Calculations on cubic NaSb$_{2}$ (Fd$\bar{3}$m) with PET-OMAD-S (machine-learned potential) yield an energy of formation of -0.2 eV per atom. With PET-OMat-S (machine-learned potential), we obtain for Ti3Sn (Fm-3m) an energy of formation of -0.2 eV per atom. Calculations on trigonal Mo$_{3}$Ti$_{3}$C$_{2}$N$_{4}$ (P$\bar{3}$m1) with LDA (remark: doubtful: it includes the strain energy of another functional's geometry) yield an energy of formation of -0.9 eV per atom. Calculations on orthorhombic ordered WS$_{1.5}$Se$_{0.5}$ (Pmn2$_{1}$) with LDA (remark: doubtful: it includes the strain energy of another functional's geometry) yield an energy of formation of -0.9 eV per atom. With PBE, we obtain for monoclinic Ir$_{3}$RuSi$_{8}$ (C2/m) (remark: doubtful: it includes the strain energy of another functional's geometry) an energy of formation of -0.4 eV per atom. With WC, we obtain for orthorhombic InNi$_{2}$Sb (Immm) (remark: doubtful: it includes the strain energy of another functional's geometry) an energy of formation of 0.0 eV per atom. With MACE-MPA-0 (machine-learned potential), we obtain for cubic In$_{4}$CuZnO$_{8}$ (F$\bar{4}$3m) an energy of formation of -1.5 eV per atom. Calculations on rhombohedral ordered Cd$_{0.5}$Zn$_{0.5}$SnO$_{3}$ (R3) (R3 configuration, 23% heteroatomic pairs) with MACE-MPA-0+D3(BJ) (machine-learned potential) yield an energy of formation of -1.6 eV per atom. With PBE, we obtain for rhombohedral ordered Ge$_{0.75}$Si$_{0.25}$ (R3m) an energy of formation of 0.0 eV per atom. Calculations on monoclinic ordered ZrSb$_{1.25}$P$_{0.75}$ (Pm) with PET-OMat-S (machine-learned potential) yield an energy of formation of -0.6 eV per atom. Calculations on YCo2F8 (I-42m) with PBE+U yield an energy of formation of -3.0 eV per atom. With PBE+U, we obtain for trigonal VAgSrF$_{6}$ (P$\bar{3}$1c) an energy of formation of -3.1 eV per atom. Calculations on tetragonal GeBiSbSe$_{4}$ (I$\bar{4}$m2) with LDA yield an energy of formation of -0.1 eV per atom. With PBEsol, we obtain for hexagonal Li$_{6}$CO (P$\bar{6}$m2) an energy of formation of -0.4 eV per atom. Experimentally, KNbO3 (orthorhombic perovskite, Amm2) has a formation enthalpy of -1336 kJ/mol (powder, 298 K, oxide melt solution calorimetry with thermochemical cycle). Calculations on rhombohedral potassium metaniobate with MS2 yield an energy of formation of -2.6 eV per atom. Calculations on cubic barium aluminum tantalate (Fm$\bar{3}$m) with RPBE (remark: doubtful: it includes the strain energy of another functional's geometry) yield an energy of formation of -2.8 eV per atom. Calculations on tetragonal ordered Hf$_{0.5}$Zr$_{0.5}$C (P4/mmm) with PBE yield an energy of formation of -1.0 eV per atom. With MACE-MPA-0 (machine-learned potential), we obtain for HfSnP2Cl2 (Pm) (remark: doubtful: it includes the strain energy of another functional's geometry) an energy of formation of -0.7 eV per atom. Experimentally, HfTiO4 (orthorhombic alpha-PbO2 type, disordered, Pbcn) has a formation enthalpy of -2034 kJ/mol (powder, 298 K, oxide-melt solution calorimetry with tabulated oxide enthalpies). Calculations on monoclinic ordered Hf$_{0.5}$Ti$_{0.5}$O$_{2}$ (Cm) with rSCAN (remark: doubtful: it includes the strain energy of another functional's geometry) yield an energy of formation of -3.6 eV per atom. With r²SCAN, we obtain for hexagonal ordered GaSe$_{0.5}$S$_{0.5}$ (P$\bar{6}$m2) (remark: doubtful: it includes the strain energy of another functional's geometry) an energy of formation of -0.7 eV per atom. With r²SCAN, we obtain for monoclinic InSc$_{5}$N$_{6}$ (C2/m) an energy of formation of -1.8 eV per atom. With PBE, we obtain for cubic ZnCoFeV (P$\bar{4}$3m) an energy of formation of -0.1 eV per atom. Calculations on trigonal ordered InTe$_{0.25}$Se$_{0.5}$S$_{0.25}$ (P3m1) with SevenNet-l3i5+D3(BJ) (machine-learned potential) yield an energy of formation of -0.4 eV per atom. With r2SCAN+rVV10, we obtain for trigonal Ge$_{2}$BiGaTe$_{5}$ (P3m1) an energy of formation of -0.1 eV per atom.